Calculated properties

With DFT-PBEsol, we obtain for AlInSc₂N₄ (P3m1) a unit cell dimension a of 3.448 Å, a lattice parameter c of 10.50 Å, a crystal density of 4.421 g/cm3 and an average nearest-neighbor distance of 2.022 Å. With DFT (LDA), we obtain for B2NSb (P3m1) a volume per atom of 12 Å³/atom. Calculations on tetragonal TiBaO₃ (P = 5 GPa) with PET-OMat-S (machine-learned potential) (remark: without LO-TO splitting) yield a maximum zone-center phonon frequency (no LO-TO splitting) of 527 1/cm. Measurements on TiBaO3 (P4mm) at ambient pressure find a highest zone-centre phonon of 515 cm⁻¹ (single crystal, Raman). With DFT (r2SCAN), we obtain for LiAlIr4O8 (F-43m) (remark: doubtful: it includes the strain energy of another functional's geometry) a ΔHf of -1.1 eV per atom. Calculations on Cr3Si-type AlNb₃ (biaxially strained by -3% in the (001) plane) with CHGNet 0.3.0 (machine-learned potential) yield a volume per atom of 17 Å³/atom. Calculations on Zn₃HgS₃Se (P3m1) (uniaxial [11̄00] strain of +1%) with DFT-PBEsol yield a unit cell dimension a of 3.934 Å, a lattice parameter c of 12.94 Å, a crystal density of 5.513 g/cm3, an average nearest-neighbor distance of 2.365 Å, a minimum first-shell coordination distance d_min of S of 2.312 Å and a maximum distance from S to its first-shell neighbors of 2.514 Å. Calculations on VTaTi₂ZrN₅ (Imm2) (uniaxial [001] strain of -1.5%) with DFT-PBE yield a unit cell dimension a of 3.094 Å, a length of lattice vector b of 4.363 Å, a lattice parameter c of 15.11 Å, a crystal density of 7.958 g/cm3, an average nearest-neighbor distance of 2.136 Å and a minimum first-shell coordination distance d_min of Ta of 2.149 Å. With PET-OMat-S (machine-learned potential), we obtain for ZnMgO₂ (P3m1) (P = 2.5 GPa) a volume per atom of 12 Å³/atom. Calculations on Sn₂AuSb₂ (C222) with DFT (r2SCAN) yield a ΔHf of 0.1 eV per atom. Calculations on PtPdSi (F-43m) with PET-OMat-S (machine-learned potential) yield a volume per atom of 16 Å³/atom. With Tersoff (force field), we obtain for 2H-SiGe (under uniaxial strain of +2% in the [11̄00] direction, other dimensions fixed) a ΔE vs. the undeformed cell of 4.339 meV per atom and a stress along the uniaxial loading direction (positive for tension) of 3.241 GPa. With PW91, we obtain for CO₂ (C2) a volume per atom of 9 Å³/atom. Measurements on CO2 (Pa-3) find a volume of 14.82 Å³/atom (150 K, diffraction). Calculations on MoWSe₆ (P4/mmm) with PET-OMAD-S (machine-learned potential) yield a min. optical phonon freq. at Γ (imag. as negative) of -72.07 1/cm. With EAM (force field), we obtain for W₄Ti₃ (Fmmm) (uniaxial [001] strain of -1.6%) a ΔE vs. the undeformed cell of 3.374 meV per atom and a stress along the uniaxial loading direction (positive for tension) of -4.111 GPa. With PBE+D3(BJ), we obtain for AgAsBr₄ (R3̄m) a volume per atom of 26 Å³/atom. Calculations on Na2H2BiI (Pm) with HSE06@PBE yield a calculated Eg^dir of 1.658 eV. Calculations on Hf3ZrO8 (P-4m2) with DFT-PBE yield a crystal density of 9.133 g/cm3, an average nearest-neighbor distance of 2.071 Å, a unit cell dimension a of 3.608 Å, a lattice parameter c of 10.54 Å and a ⟨d⟩ from the Zr site to its 4 NNs of 2.075 Å. With DFT-PBEsol, we obtain for HT-CoLiO₂ a volume per atom of 8 Å³/atom. In experiments on CoLiO2 (R-3m), the volume is 8.06 Å³/atom (diffraction). Calculations on monoclinic NbLaO₄ (biaxially strained by -1.5% in the (001) plane) with HSE06@PBE yield a calculated Eg^dir of 5.700 eV. In experiments on NbLaO4 (C2/c), the optical gap is 4.35 eV (from a fit that allows for excitons, at an unstated temperature, by diffuse reflectance, on a powder). Calculations on GaSb₃As₄ (R3m) with DFT-PBE (remark: without LO-TO splitting) yield a maximum zone-center phonon frequency (no LO-TO splitting) of 269 1/cm. Calculations on GaIn₅As₂P₄ (P1) (uniaxial [010] strain of -2%) with DFT-PBEsol yield a calculated Eg^dir of 0.337 eV. With DFT-PBEsol, we obtain for Zn₂CdMgO₄ (Ima2) a volume per atom of 13 Å³/atom. With PET-OMAD-S (machine-learned potential), we obtain for hcp Mo an E − E_bcc of 455.5 meV per atom. Calculations on Mg₃Lu (Pm3̄m) with revPBE yield a ΔHf of 0.0 eV per atom. Calculations on GeO₂ (P6₃/mmc) with DFT-PBE yield a calculated Eg^dir of 2.568 eV. Experimentally, GeO2 (rutile, P42/mnm) has a band gap of 4.68 eV. Calculations on cubic perovskite SnPbO₃ with LAK yield a calculated Eg^dir of 3.735 eV. Experimentally, SnPbO3 (Fd-3m) has a band gap of 2.8 eV (powder, UV-vis diffuse reflectance). Calculations on ZnCdO₂ (P6̄m2) with DFT (r2SCAN) yield a ΔHf of -1.3 eV per atom. Calculations on GaIn₃AsSb₃ (Pmm2) (uniaxial [010] strain of +1.6%) with DFT-PBEsol yield a ΔE vs. the undeformed cell of 1.281 meV per atom and a stress along the uniaxial loading direction (positive for tension) of 0.892 GPa. With DFT-PBEsol, we obtain for NbLiF₃ (P6₃/mmc) a volume per atom of 17 Å³/atom. With DFT-PBE, we obtain for TiSiC2 (P63mc) (+2% biaxial strain in the (0001) plane, other dimensions held) a ΔE vs. the undeformed cell of 12.46 meV per atom and a mean in-plane stress σ∥ (positive = tensile) of 8.151 GPa. With DFT-PBE, we obtain for SnHg₂Se₂Te (I4/mmm) (using the Pb₂SnSe₂Te cell parameters) a DOS within ~0.2 eV of EF of 0.325 states/eV per atom. With DFT-PBEsol, we obtain for body-centered cubic K a DOS within ~0.2 eV of EF of 0.739 states/eV per atom, a Fermi velocity averaged over the Fermi surface of 8.279 10⁵ m/s, an isotropically averaged Drude plasma energy of 4.234 eV and a ⟨ρλ⟩ (orientational average) of 21.73 10⁻¹⁶ Ω m². In experiments on it, the plasma energy is 3.84 eV (300 K, extrapolated from infrared, Drude fit from infrared).